First-principles data

At the DFT (PBEsol) level, NiCoFe2 (Pmmm, No. 47) (+1% uniaxial deformation along [010], cell otherwise fixed) shows a magnetization M of 1.79 μB per atom.
According to GFN1-xTB (tight binding), hexagonal InN (under +1.5% shear between [11-20] and [0001]) (remark: without LO-TO splitting) has a highest phonon wavenumber at q = 0 (without LO–TO splitting) of 432 cm^-1. Measurements on InN (F-43m) find a highest zone-centre phonon of 457 cm⁻¹ (film, Raman scattering).
At the r2SCAN meta-GGA level, Na2GeO3 (Cmc21, No. 36) ((001) in-plane biaxial strain of -3%) shows a maximum first-shell bond length around germanium of 1.823 angstrom and a relative change in the (001) interplanar spacing of 3.067 %.
According to r2SCAN meta-GGA, Hf2NbN3 (I4/mmm) has a lattice parameter a of 3.165 angstrom, a unit cell dimension c of 13.53 angstrom, a density of 12.06 g cm⁻³, an average nearest-neighbour interatomic distance of 2.195 angstrom, a shortest bond length from N to its first coordination sphere of 2.149 angstrom and a maximum first-shell bond length around nitrogen of 2.322 angstrom.
At the DFT (PBEsol) level, GePb4C5 (R3m, No. 160) shows a calculated band gap of 0.00 eV.
According to PBE+D3(BJ), WTaS3Se (P3m1, No. 156) ((0001) in-plane biaxial strain of +2%) has a relative change in the (0001) interplanar spacing of -0.530 %.
According to WC, a sheet of WS2 (isotropic in-plane strain of -2%) has a VBM depth below vacuum of 5.64 eV.
At the GW (G0W0 from PBE) level, OsRuAs4 (P2/m) (+1.5% uniaxial strain along [001], other dimensions held) shows a calculated band gap of 0.83 eV.
According to DFT (PBEsol), ordered CsTa0.5Nb0.5O3 (P4/mmm, No. 123) has a cell volume per atom of 13.8 Å3/atom.
According to DFT (PBEsol), ordered Na0.5Li0.5NbO3 (R3, No. 146) (P = 1.5 GPa) has a lowest zone-center optical phonon frequency (negative if imaginary) of 127.6 cm^-1, an average high-frequency dielectric constant of 5.411, a long-wavelength refractive index n_∞ averaged over polarisation directions of 2.326 and a Δn (n_e − n_o) of -0.051.
At the DFT (PBEsol) level, rock salt MgO shows a relative energy vs. the P42/mnm polymorph of -144.9 meV atom⁻¹.
At the PBE+D3(BJ) level, GeS2 (P42/nmc) shows a cell volume per atom of 21.9 Å3/atom. Experimentally, GeS2 (I-42d) has a volume of 22.88 Å³/atom (diffraction).
According to GFN1-xTB (tight binding), MoSSe (P-6m2) (+1% biaxial strain in the (0001) plane) (remark: doubtful: it relaxed to a cell whose proportions differ from the given one's by over 8%) has a directional harmonic mean hole mass ⟨1/m_h*⟩⁻¹ of 1.425 m_e, a total energy per atom referenced to zero strain of 1.990 meV atom⁻¹ and an average in-plane stress (σ_xx + σ_yy)/2 (tensile > 0) of 1.650 GPa.
According to r2SCAN meta-GGA, Cu2AuAl (Fm-3m) (at 2.5 GPa) (remark: without LO-TO splitting) has a highest phonon wavenumber at q = 0 (without LO–TO splitting) of 249 cm^-1.
According to DFT (PBEsol), monoclinic WO2 (P21/c, No. 14) (in the HfO2 lattice) has a DOS within ~0.4 eV of E_F of 0.729 states/eV per atom.
At the MACE-MPA-0+D3(BJ) (machine-learned potential) level, ScTaO4 (Cmmm) (-0.8% biaxial strain in the (001) plane) shows a cell volume per atom of 11.8 Å3/atom.
According to DFT (PBE), ordered AlTa0.5Nb0.5O4 (Cm, No. 8) (biaxially strained by +1.5% in the (001) plane, cell otherwise fixed) (remark: doubtful) has a directional harmonic mean hole mass ⟨1/m_h*⟩⁻¹ of 3.123 m_e.
At the DFT (PBE) level, MnSn2 (I4/mcm) (-2.25% biaxial strain in the (100) plane) shows a DOS within ~0.2 eV of E_F of 0.541 states/eV per atom, an electron spin polarization in an energy window around E_F of -33.54 % and a largest local spin magnetic moment μ_spin of 2.039 μ_B. As measured, unstrained MnSn2 (tetragonal, I4/mcm) has an ordered moment of 2.33 μB (for Mn, 4.2 K).
At the r2SCAN meta-GGA level, ordered Hf0.25Zr0.25Ti0.5O2 (C222, No. 21) (+1.5% axial strain in the [010] direction) (remark: doubtful) shows a directional harmonic mean hole mass ⟨1/m_h*⟩⁻¹ of 2.944 m_e.
According to HSE06@PBE, Ge2Bi2Te5 (Cm, No. 8) (-2% axial strain in the [010] direction) (remark: doubtful) has a calculated band gap of 0.61 eV.
According to DFT (PBEsol), L1₁-ordered CuPt has an average Fermi velocity of 7.515 10⁵ m/s.
At the DFT (PBE) level, FeCrO3 (R3c, No. 161) shows a CBM effective mass of 5.80 m_e.
According to PET-OMat-S (machine-learned potential), NaSb (Fd-3m, No. 227) (remark: without LO-TO splitting) has a highest phonon wavenumber at q = 0 (without LO–TO splitting) of 144 cm^-1.
According to DFT (PBEsol), Ti2CSi (R-3m, No. 166) ((0001) in-plane biaxial strain of +0.8%) has a relative change in the (0001) interplanar spacing of -0.538 %.
According to PBE+D3(BJ), SbNbC2 (R3m, No. 160) has a cell volume per atom of 17.9 Å3/atom.
According to DFT-LDA, TiCu (C2/m) has a DOS within ~0.2 eV of E_F of 1.389 states/eV per atom and a largest local spin magnetic moment μ_spin of 0.001 μ_B.
At the MACE-MPA-0 (machine-learned potential) level, YScN2 (I41/amd, No. 141) shows a formation energy of -1.79 eV per atom.
At the WC level, MoNbCN (R3m, No. 160) shows a DOS within ~0.2 eV of E_F of 0.389 states/eV per atom and an average Fermi velocity of 5.231 10⁵ m/s.
According to DFT (PBE), MnMoO4 (Cmmm, No. 65) has a cell volume per atom of 10.7 Å3/atom. Experiment gives MnMoO4 (C2/m) a volume of 14.23 Å³/atom (diffraction).
At the DFT (PBE) level, ordered Co2Hf0.5Zr0.5Si2 (Cmmm, No. 65) (P = 5 GPa) shows a DOS within ~0.2 eV of E_F of 0.508 states/eV per atom.
According to PBE+D3(BJ), tetradymite-type Sb2SeTe2 (+1.5% axial strain in the [11-20] direction) has a cell volume per atom of 29.9 Å3/atom. In experiments on unstrained Sb2SeTe2 (R-3m), the volume is 30.32 Å³/atom (302 K, diffraction).
According to r2SCAN meta-GGA, Al6NiCoRu (Imm2, No. 44) has a formation energy of -0.32 eV per atom.